Computed values

Crystal, Space group, System, Functional, Calculated electronic band gap [eV], measured
Li2SnF6, P-31m, -, HSE06, 7.75, -
cubic SrF2, Fm-3m, -, WC, 7.00, -
GaAs, -, "(110) facet, d_slab = 6.0 Å", PBE+SOC, 0.24, "bulk GaAs (zincblende, F-43m): band gap 1.43 eV"
NaCl-type ScS, -, "(110) facet, d_slab = 5.5 Å", r2SCAN+rVV10, 0.00, "bulk ScS (Fm-3m): band gap 0 eV (a metal, no gap)"
ordered Sn0.5Ge0.25Si0.25, R3m, -, HSEsol, 0.49, -
WSeTe, P-3m1, "nanosheet, 1-layer", HSE06@PBE, 1.92, -
SrCaGe, Pnma, -, HSE06@PBE, 0.86, -
Cs2SnI4Cl2, I4/mmm, -, B3LYP, 1.76, -
2H-MoTe2, -, "nanosheet, 2 layers thick", HSE06@PBE, 1.40, "MoTe2 (P63/mmc): optical gap 1.1 eV (nanostructure, 1 layer, absorption spectrum)"
Al2PCl, Pmn21, "nanosheet, 1-layer", HSE06@PBE, 1.24, -
ordered Cd0.5Zn0.5Se, R3m, "(11-20) facet, d_slab = 10.3 Å", r²SCAN, 1.91, "bulk Cd0.5Zn0.5Se (alloy, F-43m): band gap 2.1 eV (experimental value quoted from Adachi's 2009 compilation)"
marcasite-type OsP2, -, "(010) facet, d_slab = 14.7 Å", HSE06, 1.24, "bulk OsP2 (Pnnm): band gap 1.13 eV (powder, 298 K, diffuse reflectance)"
Cs2SnBrCl5, I4mm, "(100) surface, 11.1 Å film", PBEsol, 2.40, -
InGaZnO4, R3m, -, PBE0@PBE, 3.67, "InGaZnO4 (R-3m): band gap 3.27 eV (powder, optical gap)"
Bi2Sb2Te5Se, Cm, "nanosheet, 2 layers thick", HSE06, 0.71, -
tetradymite-type Sb2SeTe2, R-3m, "sheet, 1 layer", HSE06, 0.98, "bulk Sb2SeTe2 (R-3m): band gap 0.34 eV (296 K, optical transmission)"
Li3Ga2AlS6, C2/m, -, PBE0@PBE, 3.10, -
Li2IrGa, F-43m, "(110) facet, d_slab = 4.2 Å", PBE, 0.00, -
NaSbSSe, R3m, "(11-20) facet, d_slab = 8.1 Å", HSE06@PBE, 2.06, -
ordered Hf0.5Zr0.5S2, P2/m, "nanosheet, 1-layer", PBE0+D3(BJ), 2.59, -
TiAl4, R-3m, "(11-20) surface, 8.8 Å film", PBEsol, 0.00, -
ordered Al0.5In0.5N, P4/mmm, -, HSE06@PBE, 2.39, "Al0.5In0.5N (alloy, wurtzite, P63mc): optical gap 2.56 eV (film, sputtered on sapphire, degenerate n-type 10^20-10^21 cm-3, Burstein-Moss shifted)"
TiS3, P21/m, "nanosheet, 2 layers thick", GLLB-SC, 0.80, bulk TiS3 (P21/m): optical gap 1.0 eV (rounded literature value)
chalcopyrite AgGaS2, I-42d, -, HSE06, 2.23, band gap 2.56 eV